DFT (r2SCAN) run on Ca12Cu6Al [Im-3] finished: absorptive part of the interband relative permittivity at 3 eV = 5.0, absorptive part of the interband relative permittivity at 5 eV = 2.7
r²SCAN+rVV10 run on Ba2ZnBi2 [#72] finished: formation energy per atom = -0.94 eV per atom
DFT (r2SCAN) run on Sr5MnN5 [#12] finished: bulk modulus B = 48 GPa
DFT (r2SCAN) run on RaMn2P2 [I4/mmm] finished: valence-band separation E_v1 − E_v2 within the VBM spin channel = 0.00 eV
DFT (r2SCAN) run on TaMn2 [Fd-3m] finished: reflectivity at 450 nm = 58 %, reflectivity at 550 nm = 58 %, reflectivity at 633 nm = 57 %, reflectivity at 650 nm = 57 %
hybrid DFT (HSE06) run on CsBaAsS4 [#62] finished: calculated energy band gap = 2.75 eV [expt.: band gap = 2.91 eV (orthorhombic, TlEuPS4 type, powder, 300 K, UV-vis diffuse reflectance)]
DFT (r2SCAN) run on Zr2Ti2In [#139] (remark: metallic, and in good metals electrons carry most of the heat) finished: K/G = 2.29, longitudinal speed of sound = 5.02 km s⁻¹, sound velocity v_T (shear mode) = 2.64 km s⁻¹, average sound velocity = 2.95 km s⁻¹, Debye temp. = 321 K, minimum lattice contribution to the thermal conductivity = 0.76 W m-1 K-1
DFT (r2SCAN) run on LaAs3O9 [#63] finished: energy spacing of the two uppermost valence bands = 0.00 eV
DFT (r2SCAN) run on AgZn2WO6 [#1] finished: formation energy per atom = -1.55 eV per atom
r²SCAN+rVV10 run on Tl3LaNp2Te6 [#12] finished: VBM-referenced center of mass of the occupied Te 5p partial DOS = -2.30 eV
DFT (r2SCAN) run on Hf6C4P [#63] finished: electron population outside the atomic regions per formula unit = 0.04
DFT (r2SCAN) run on Sc3SiN [#127] finished: Sc 3d orbital occupancy per atom = 1.8, mean energy of the filled scandium 3d states measured from the Fermi level = -2.52 eV, Si 3p orbital occupancy per atom = 3.4, mean energy of the filled silicon 3p states measured from the Fermi level = -2.81 eV, N 2p orbital occupancy per atom = 4.2, mean energy of the filled nitrogen 2p states measured from the Fermi level = -4.58 eV
DFT (r2SCAN) run on LiPuRuRh [#216] finished: average Bader volume of Li = 3.1 Å³, average Bader volume of Pu = 18.6 Å³, average Bader volume of Ru = 20.6 Å³, average Bader volume of Rh = 20.5 Å³
DFT (r2SCAN) run on BaZr(BO3)2 [#167] finished: formation energy per atom = -3.18 eV per atom
DFT (r2SCAN) run on Ta5Mn4Ru [#123] finished: elastic stiffness constant C11 = 490 GPa, elastic stiffness constant C12 = 141 GPa, elastic stiffness constant C13 = 145 GPa, elastic stiffness constant C33 = 493 GPa, elastic stiffness constant C44 = 101 GPa, elastic stiffness constant C66 = 104 GPa
DFT (r2SCAN) run on Ti5Rh4In [#123] finished: average Bader volume of Ti = 10.5 Å³, average Bader volume of Rh = 20.1 Å³, average Bader volume of In = 24.4 Å³
DFT (r2SCAN) run on Mn2Pt3Ga [#12] finished: product of resistivity and electron mean free path along the least favourable axis = 29.4 ×10⁻¹⁶ Ω m², spin polarisation of the current = 28 %
DFT (r2SCAN) run on Cs3K2UO6 [#12] finished: Drude plasma frequency = 0.53 eV, root mean square (RMS) electron velocity on the Fermi surface = 0.98 ×10⁵ m/s, product of electrical resistivity ρ and carrier mean free path λ = 188 ×10⁻¹⁶ Ω m², smallest intraband plasma frequency = 0.36 eV, plasma frequency along the direction where it is highest = 0.72 eV, resistivity–mean free path product along the best axis = 116 ×10⁻¹⁶ Ω m²
hybrid DFT (HSE06) run on α-BaV2(P2O7)2 finished: calculated energy band gap = 3.20 eV
r²SCAN+rVV10 run on Ba2BiAlS5 [#62] finished: average Bader volume of Ba = 26.7 Å³, average Bader volume of Bi = 23.7 Å³, average Bader volume of Al = 4.9 Å³, average Bader volume of S = 31.8 Å³
r²SCAN+rVV10 run on Cs3Al2P3 [#11] finished: d_NN(Al–P) = 2.35 angstrom, d_NN(Cs–P) = 3.46 angstrom
DFT (r2SCAN) run on ErMgSn [#139] finished: modulus of elasticity in shear = 42.8 GPa, E = 105 GPa, Poisson's ratio = 0.23, density ρ = 6.90 g cm⁻³, bulk modulus of elasticity = 63.6 GPa, universal anisotropy = 0.63
DFT (r2SCAN) run on Ta2ZnGa2Al3 [#115] finished: N(E_F) = 0.23 per eV per atom
r²SCAN+rVV10 shifted to the HSE06 gap run on Sm2SeCl4 [#15] finished: refractive index at 589 nm for light polarized along b = 2.15, real part of the refractive index at 589 nm with the electric field 8° off the a axis = 2.17, RI at 589 nm (close to the ab-plane normal) = 2.25
DFT (r2SCAN) run on CoPS [#61] finished: bulk modulus B = 153 GPa
r²SCAN+rVV10 run on CsNaHg2I6 [#148] finished: atomic volume = 49.3 Å³ per atom
DFT (r2SCAN) run on Ti5Pt2C3 [R-3m] finished: modulus of elasticity in shear = 87.0 GPa, E = 230 GPa, Poisson's ratio = 0.32, density ρ = 8.83 g cm⁻³, bulk modulus of elasticity = 216 GPa, universal anisotropy = 0.17
DFT (r2SCAN) run on SrNbO3 [#63] finished: bulk modulus B = 164 GPa
DFT (r2SCAN) run on Ba4ZnTiTa2O12 [#141] finished: E above hull = 8 meV per atom, crystal binding energy relative to isolated atoms = 6.39 eV per atom, density ρ = 7.50 g cm⁻³, E_form (SOC) = -3.174 eV per atom
r²SCAN+rVV10 run on WMo3Te4Se4 [P3m1] finished: energy spacing of the two uppermost valence bands = 0.16 eV
DFT (r2SCAN) run on V3Mn [#63] finished: N(E_F) = 0.91 per eV per atom
DFT (r2SCAN) run on YRhBN [#129] finished: mean Bader effective charge Q_B of Y = 1.96 e, mean Bader effective charge Q_B of Rh = -0.58 e, mean Bader effective charge Q_B of B = 0.73 e, mean Bader effective charge Q_B of N = -2.11 e